Task: estimate the WC result for neutral Sn on the Mg site (SnMg) in a sheet of MgSnTe4Ti (28-site supercell) (remark: doubtful).
Answer: WF 4.89 eV

Q: What does LDA give for a sheet of MoReS4?
A: The WF is 4.73 eV.

Task: estimate the PBEsol result for a (11-20) slab of α-Ti (slab thickness = 5.9 Å).
Answer: WF 2.46 eV
When Ti (P63/mmc) is measured, the work function is 4.33 eV.

Task: estimate the PBE result for a sheet of Se2Ti.
Answer: WF 5.23 eV

Task: estimate the PBE result for a (11-20) slab of WC-type NW (slab thickness = 8.5 Å).
Answer: WF 4.49 eV
In experiments on NW (phase not stated), the work function is 5 eV.

Q: What does PBE give for the (100) surface of Ag2CuSn [Pmn21] (4.7 Å film)?
A: The WF is 4.41 eV.

Task: estimate the PBE result for a (110) slab of BCV2 [P4/mmm, No. 123] (slab thickness = 6.3 Å).
Answer: WF 4.57 eV

Q: What does optB88-vdW give for a (001) slab of B1 HfN (slab thickness = 11.3 Å)?
A: The WF is 2.38 eV.
Experiment gives HfN (Fm-3m) a work function of 3.7 eV.

Q: What does revPBE give for a (001) slab of fcc Li (slab thickness = 19.4 Å)?
A: The WF is 3.03 eV.
As measured, Li (phase not stated) has a work function of 2.9 eV (relatively uncertain value, field emission).

Q: What does PBE give for a (010) slab of FeB-type PtY (slab thickness = 9.0 Å)?
A: The WF is 3.56 eV.

Task: estimate the rev-vdW-DF2 result for a sheet of Ni2SSe [P4mm] (5 layers) (remark: doubtful).
Answer: WF 4.76 eV

Task: estimate the PW91 result for a (001) film of Co (roughly 12 Å in thickness, outermost Co sites occupied by Fe).
Answer: WF 4.72 eV